- TaPtNi2Si4 in Pm: TPSS (remark: doubtful: it includes the strain energy of another functional's geometry) E_form -0.4 eV/atom
- AgCuAl2 in Cm: PBEsol D(E) averaged from about 0.2 eV below to about 0.2 eV above EF 0.327 states/eV per atom, mean Fermi velocity ⟨vF⟩ 9.869 10⁵ m/s
- TiPtSe4 in P-3m1, +2% (0001) biaxial strain: rev-vdW-DF2 V/N 22 A^3/atom
- CsOs2O6 in Fd-3m: PBE D(E) averaged from about 0.4 eV below to about 0.4 eV above EF 0.605 states/eV per atom
- WMo3Se8 in Imm2, -0.8% (010) biaxial strain: PBE+D3(BJ) harmonic average of the effective mass of holes over crystal directions 0.973 m_e, total energy per atom referenced to zero strain 1.907 meV/atom, average in-plane normal stress (+ tensile, − compressive) -1.842 GPa
- WTiO4 in Cmmm, +3% (010) biaxial strain: LDA D(E) averaged from about 0.2 eV below to about 0.2 eV above EF 0.674 states/eV per atom
- FeCo2Si in Fm-3m: PET-OMat-S (machine-learned potential) longitudinal acoustic velocity (polycrystalline average) 6.016 km s⁻¹, transverse acoustic velocity vT in polycrystalline form 2.956 km s⁻¹, Debye temperature derived from elastic moduli 443.2 K
- BaWF6 in Fm-3m: PBE D(E) averaged from about 0.2 eV below to about 0.2 eV above EF 1.799 states/eV per atom
- CuTe2Br, sheet, on the lattice of CuTe2Cl: HSE06 VBM depth below vacuum 5.8 eV
- AlB3N3P in Cm: vdW-DF-C09 effective mass of electrons 0.57 m_e
- Zr3TiO8 in I-42m, -1% (001) biaxial strain: PBE total energy per atom referenced to zero strain 3.385 meV/atom, average in-plane normal stress (+ tensile, − compressive) -4.863 GPa
- Cd4AgGaO6 in P2/m: PBE (remark: doubtful) D(E) averaged from about 0.4 eV below to about 0.4 eV above EF 0.128 states/eV per atom
- PbSrNb2O6 in P4/mmm: PBE E_form -2.4 eV/atom
- NbNBr in Pmn21: SCAN D(E) averaged from about 0.2 eV below to about 0.2 eV above EF 0.422 states/eV per atom
- zinc blende SiGe: PBE E_form 0.0 eV/atom
- alpha-WP2, uniaxially strained by -1.2% along [001]: r2SCAN V/N 15 A^3/atom [experimental value: unstrained WP2 (C2/m): volume 14.60 Å³/atom (diffraction)]
- VPBr, sheet, +1% biaxial strain in its plane: HSE06 (remark: doubtful: a missing or small moment may come from starting with too little spin, or none) calculated band gap Eg 0.0 eV
- Ge2SiN4 in Cc, at 8 GPa: PBEsol calculated band gap Eg 3.0 eV
- ScGeSbTe4 in I-4m2: PET-OMAD-S (machine-learned potential) V/N 29 A^3/atom
- GeSi9 in Cm, uniaxially strained by +2% along [010]: PBEsol (remark: doubtful: the gap is so narrow that the bands may be inverted) effective mass of electrons 0.28 m_e
- Sn2GeMgO4, sheet: PBEsol (remark: without LO-TO splitting) maximum zone-center phonon frequency (no LO-TO splitting) 598 cm⁻¹
- VW2CN2 in Cm, +1.5% (010) biaxial strain: PET-MAD-S 1.6 (machine-learned potential) total energy per atom referenced to zero strain 8.690 meV/atom, average in-plane normal stress (+ tensile, − compressive) 9.479 GPa
- SnSe2, free-standing 2D crystal: PBE average in-plane Young's modulus of the sheet 53.98 N/m
- PbSiC2 in P-4m2: PBE+D3 V/N 14 A^3/atom